First-principles data

| crystal | space group | case | functional | remark | result | experimental value |
|---|---|---|---|---|---|---|
| Fe₃Si₄ | C2/m, #12 | ↑↓↑↓ spin stacking of (010) planes | r2SCAN | - | net magnetic moment μ 0.00 Bohr magnetons per atom | - |
| MgSc₂Fe | P4/mmm, #123 | - | AM05 | - | volume 18.9 Å^3/atom | - |
| Sc4Si3GeO14 | R-3m | - | HSE06 | - | calculated energy band gap 5.49 eV | - |
| Mg2Cd6S5Se3 | P3m1 | - | HSE06 | - | calculated energy band gap 1.90 eV | - |
| stillwellite-type PbBPO₅ | - | at p = 1.5 GPa | HSE06 | - | volume 11.8 Å^3/atom | PbBPO5 (P3121) at ambient pressure: volume = 11.55 Å³/atom (diffraction) |
| Hf₂CoSi₂ | C2/m, #12 | biaxial ε_∥ = -1.5%, (001) plane | SevenNet-0 (machine-learned potential) | - | ΔE vs. the undeformed cell 5.280 meV/atom; mean biaxial stress (tension positive) -3.682 GPa | - |
| Cd₄ZnS₄Se | R3m, #160 | - | Stillinger-Weber (force field) | - | volume 24.4 Å^3/atom | - |
| PbV₂O₆ | P-31m, #162 | - | r²SCAN0 | - | calculated energy band gap 1.96 eV | PbV2O6 (Pnma): band gap = 2.6 eV |
| ZnTa2O6 | P42/mnm | - | HSE06 | - | formation energy per atom -2.67 eV atom⁻¹ | - |
| KCoF₃ | P4/mmm, #123 | +1.5% strain along [001], no Poisson relaxation | LDA | - | DOS within ~0.4 eV of E_F 0.713 states/eV per atom; maximum site-projected spin moment 2.577 Bohr magnetons | unstrained KCoF3 (P4/mmm): ordered moment = 3.33 μB (powder, for Co, neutron diffraction) |
| Ga2Al2NSb3 | P3m1 | on the lattice of Ga2Al2NAs3 | vdW-DF3-opt1 | - | DOS within ~0.2 eV of E_F 0.147 states/eV per atom | - |
| NbWTe₄ | - | 2D form, uniaxial ΔL/L_0 = +2% along the in-plane direction orthogonal to a shortest lattice vector | PET-OMAD-S (machine-learned potential) | - | ΔE vs. the undeformed cell 2.675 meV/atom; σ_2D (uniaxial, tensile positive) 1.157 N/m | - |
| ZrCrSb | Pnma, #62 | +1.6% strain along [010], no Poisson relaxation | r²SCAN+rVV10 | - | net magnetic moment μ 0.00 Bohr magnetons per atom | - |
| CB₄Cl₆O | R3m, #160 | - | r²SCAN+D3(BJ) | without LO-TO splitting | highest phonon wavenumber at q = 0 (without LO–TO splitting) 2195 cm-1 | - |
| LaIrBiO₆ | P-31c, #163 | - | HSE06 | - | net magnetic moment μ 0.11 Bohr magnetons per atom | - |
| Ga₂O₃ | C2/m, #12 | - | HSE06 | - | calculated energy band gap 2.96 eV | Ga2O3 (monoclinic, C2/m): band gap = 4.9 eV |
| TaNb₂Ru₈Co | Cm, #8 | - | WC | - | DOS within ~0.4 eV of E_F 1.157 states/eV per atom | - |
| Sn₅STe₄ | R3m, #160 | +3% (11-20) biaxial strain, out-of-plane dimension fixed | SevenNet-l3i5 (machine-learned potential) | - | ΔE vs. the undeformed cell 13.46 meV/atom; mean biaxial stress (tension positive) 2.029 GPa | - |
| Sr3Ga2O6 | R-3c | - | r2SCAN | - | volume 15.6 Å^3/atom | - |
| PdPtB | Fdd2 | - | TM | - | calculated energy band gap 0.00 eV | - |
| SrCaCu4O6 | P21/m | - | r2SCAN | doubtful: two programs disagree under PBEsol | cell parameter along the b axis 9.908 Å; c 8.846 Å | - |
| PuRh₃ | Pm-3m, #221 | biaxial ε_∥ = +1%, (110) plane | PET-OMat-S (machine-learned potential) | - | ΔE vs. the undeformed cell 2.743 meV/atom; mean biaxial stress (tension positive) 2.696 GPa | - |
| NbWRu2Rh2 | Imm2 | - | SevenNet-0 (machine-learned potential) | - | volume 15.3 Å^3/atom | - |
| Hf₂OBr₅ | I4/mmm, #139 | - | PBEsol | - | volume 31.2 Å^3/atom | - |
| AgBC₄N₄ | P-43m, #215 | - | HSE06 | - | conduction-band effective mass 2.37 m0 | - |
| Ni₃Pd₃InSn | Pm, #6 | biaxial ε_∥ = -1%, (010) plane | r2SCAN | - | volume 14.3 Å^3/atom | - |
| Au₄Cu₃In | I4/mmm, #139 | - | PBEsol | - | DOS within ~0.2 eV of E_F 0.349 states/eV per atom | - |
| PdCu₄Ni₂ | P-1, #2 | - | PBEsol | without LO-TO splitting | highest phonon wavenumber at q = 0 (without LO–TO splitting) 260 cm-1 | - |
| FePdS₂ | P-6m2, #187 | cell parameters taken from VPdS₂ | OFR2 | - | DOS within ~0.2 eV of E_F 0.691 states/eV per atom; avg. Fermi velocity v_F 3.064 10⁵ m/s; near-E_F spin polarization 14.33 %; maximum site-projected spin moment 2.091 Bohr magnetons | - |
| In3Se | R-3m | - | PBEsol | - | volume 25.9 Å^3/atom | - |
| Ge₂Si | I4/mmm, #139 | MoSi₂-type input structure | SCAN | - | formation energy per atom 0.53 eV atom⁻¹ | - |
| La₃Mn₂N₃P₂ | I4/mmm, #139 | - | PBEsol | - | net magnetic moment μ 0.28 Bohr magnetons per atom | - |